First-principles data

* simple cubic Bi in Pm-3m, No. 221: GGA-PBE volume 35.2 Å^3/atom [experiment: Bi (R-3m): volume = 34.99 Å³/atom (4 K, diffraction)]
* monoclinic S5Se3W4 in Pm, No. 6, biaxial ε∥ = -1%, (001) plane: GFN1-xTB (tight binding) volume 17.4 Å^3/atom
* trigonal CdTe2Zn in P3m1, No. 156, -1.5% uniaxial deformation along [11-20]: GGA-PBEsol volume 30.6 Å^3/atom
* trigonal Mg2O3Zn in P3m1, No. 156, biaxial ε∥ = -0.8%, (0001) plane: GGA-PBEsol volume 11.8 Å^3/atom